First-principles data

According to MS2, tolbachite (CuCl2) (C2/m) has a lattice constant a of 7.043 Å, a lattice constant b of 3.296 Å, a lattice constant c of 7.043 Å and a cell angle β of 119.36 degrees. In experiments on it, a = 6.799, b = 3.294, c = 6.772 Å (monoclinic layered, 2.55 K, neutron powder diffraction, on the paper's own axes).
According to vdW-DF2, pyrite FeS2 has a lattice constant a of 5.620 Å. Measurements on FeS2 (Pa-3) find a = 5.42 Å (C2 (pyrite type), diffraction).
At the HSE06 level, barium hexaferrite (Fe12BaO19) shows a lattice constant a of 5.890 Å and a lattice constant c of 23.167 Å. In experiments on Fe12BaO19 (P63/mmc), a = 5.889, c = 23.182 Å.
According to RPBE, monoclinic TaYSr2O6 (No. 14) has a lattice constant a of 5.895 Å, a lattice constant b of 5.977 Å, a lattice constant c of 10.225 Å and a cell angle β of 124.99 degrees.
According to revTPSS, B2 ScRh (Pm-3m) has a lattice constant a of 3.196 Å. Experimentally, it has a = 3.206 Å (experimental lattice constant quoted from earlier work).
At the r2SCAN+rVV10 level, K3Cr2P3S12 (P21/c) shows a lattice constant a of 9.711 Å, a lattice constant b of 11.987 Å, a lattice constant c of 19.288 Å and a cell angle β of 113.69 degrees.
At the LDA level, zinc-blende CuCl (F-43m) shows a lattice constant a of 5.208 Å. Experiment gives it a = 5.41 Å (cF8).
According to AM05, cubic Ta (No. 229) has a lattice constant a of 3.277 Å. Measurements on it find a = 3.306 Å (bcc, 293 K).
At the optB86b-vdW level, orthorhombic Th2Cu3K3S7 (No. 63) shows a lattice constant a of 4.035 Å, a lattice constant b of 13.991 Å and a lattice constant c of 24.558 Å.
According to PBEsol, Zr2Ag (I4/mmm) has a lattice constant a of 3.211 Å and a lattice constant c of 11.966 Å. Measurements on it find a = 3.246, c = 12.004 Å (X-ray powder diffraction).
According to vdW-DF-cx, α-Sc has a lattice constant a of 3.282 Å and a lattice constant c of 5.085 Å. As measured, it has a = 3.31, c = 5.27 Å (293 K).
According to BEEF-vdW, B20 CoSi (No. 198) has a lattice constant a of 4.436 Å. When it is measured, a = 4.447 Å (FeSi type (B20), X-ray diffraction).